DFT results

formula & space group & theory & result & measured \\
\hline
SrNbO₂N & Ima2, No. 46 & r²SCAN shifted to the HSE06 gap & n_∞ 2.73; optical dielectric constant 7.46; RI at 589 nm 2.73; static electronic birefringence 0.822; refractive-index anisotropy at 589 nm 0.555; E_onset (direct absorption, α = 1/μm) 1.38 eV & - \\
(N₂H₆)Br₂·2H₂O & P2₁/c, No. 14 & r²SCAN+rVV10 shifted to the HSE06 gap & n_∞ 1.67; optical dielectric constant 2.80; RI at 589 nm 1.70; static electronic birefringence 0.046; refractive-index anisotropy at 589 nm 0.050; ν_d 43 & - \\
CClF₃ & Cmc2₁, No. 36 & r²SCAN+rVV10 shifted to the HSE06 gap & n_∞ 1.47; optical dielectric constant 2.16; RI at 589 nm 1.48; static electronic birefringence 0.107; refractive-index anisotropy at 589 nm 0.112; ν_d 82 & - \\
Ce₂(CN₂)NBr & Cmmm, No. 65 & r²SCAN shifted to the HSE06 gap & n_∞ 2.31; optical dielectric constant 5.35; RI at 589 nm 2.83; static electronic birefringence 0.149; refractive-index anisotropy at 589 nm 0.700; E_onset (direct absorption, α = 1/μm) 1.99 eV & - \\
MgCO₃ & Pnma, No. 62 & r²SCAN shifted to the HSE06 gap & n_∞ 1.62; optical dielectric constant 2.63; RI at 589 nm 1.63; static electronic birefringence 0.128; refractive-index anisotropy at 589 nm 0.133; ν_d 74 & MgCO3 (magnesite, R-3c): size of the birefringence = 0.191 (at 589 nm); MgCO3 (trigonal): refractive index = 1.51 (at 589 nm, lower of two listed values) \\
BaCu₂(TeO₃)₂Cl₂ & P2₁, No. 4 & r²SCAN shifted to the HSE06 gap & n_∞ 1.93; optical dielectric constant 3.72; RI at 589 nm 1.98; static electronic birefringence 0.027; refractive-index anisotropy at 589 nm 0.031; ν_d 23 & - \\
SrHAt & P4/nmm, No. 129 & r²SCAN shifted to the HSE06 gap with spin–orbit coupling & n_∞ 2.17; optical dielectric constant 4.71; RI at 589 nm 2.29; static electronic birefringence 0.004; refractive-index anisotropy at 589 nm 0.027; ν_d 13 & - \\
Cs₂TcCl₅F & I4mm, No. 107 & r²SCAN+rVV10 shifted to the HSE06 gap & n_∞ 1.80; optical dielectric constant 3.24; RI at 589 nm 1.84; static electronic birefringence 0.074; refractive-index anisotropy at 589 nm 0.091; ν_d 23 & - \\
Ca₂CdCl₆ & C2/m, No. 12 & r²SCAN+rVV10 shifted to the HSE06 gap & n_∞ 1.73; optical dielectric constant 2.98; RI at 589 nm 1.75; static electronic birefringence 0.045; refractive-index anisotropy at 589 nm 0.048; ν_d 42 & - \\
RbCuPaTe3 & Cmcm & r²SCAN+rVV10 shifted to the HSE06 gap & n_∞ 2.56; optical dielectric constant 6.55; RI at 589 nm 2.82; static electronic birefringence 0.268; refractive-index anisotropy at 589 nm 0.385; E_onset (direct absorption, α = 1/μm) 2.03 eV & - \\
CrAmCmHfO₆ & F-43m, No. 216 & r²SCAN+U shifted to the HSE06 gap & n_∞ 2.64; optical dielectric constant 6.94; RI at 589 nm 0.40; E_onset (direct absorption, α = 1/μm) 1.52 eV; theoretical onset–gap separation (E_onset − E_gap) 0.13 eV; E_onset (direct absorption, α = 10/μm) 1.54 eV & - \\
C10H14N8NiO2 & C2/m & r²SCAN+rVV10 shifted to the HSE06 gap & n_∞ 1.64; optical dielectric constant 2.68; RI at 589 nm 1.66; static electronic birefringence 0.219; refractive-index anisotropy at 589 nm 0.237; ν_d 44 & - \\
Li3AtCl2 & Imm2 & r²SCAN shifted to the HSE06 gap & n_∞ 1.76; optical dielectric constant 3.08; RI at 589 nm 1.79; static electronic birefringence 0.015; refractive-index anisotropy at 589 nm 0.019; ν_d 29 & - \\
LiI & Fm-3m, No. 225 & r²SCAN+rVV10 shifted to the HSE06 gap & n_∞ 2.03; optical dielectric constant 4.11; RI at 589 nm 2.09; ν_d 25; E_onset (direct absorption, α = 1/μm) 5.41 eV; theoretical onset–gap separation (E_onset − E_gap) 0.10 eV & refractive index = 1.96 (at 470 nm, Eu-activated), electronic permittivity = 3.8 (tabulated) \\
CsErCdTe₃ & Cmcm, No. 63 & r²SCAN+rVV10 shifted to the HSE06 gap & n_∞ 2.53; optical dielectric constant 6.41; RI at 589 nm 2.80; static electronic birefringence 0.172; refractive-index anisotropy at 589 nm 0.251; E_onset (direct absorption, α = 1/μm) 2.36 eV & - \\
K₂AuH & Cmcm, No. 63 & r²SCAN+rVV10 shifted to the HSE06 gap & n_∞ 2.37; optical dielectric constant 5.62; RI at 589 nm 2.73; static electronic birefringence 0.596; refractive-index anisotropy at 589 nm 0.779; E_onset (direct absorption, α = 1/μm) 1.72 eV & - \\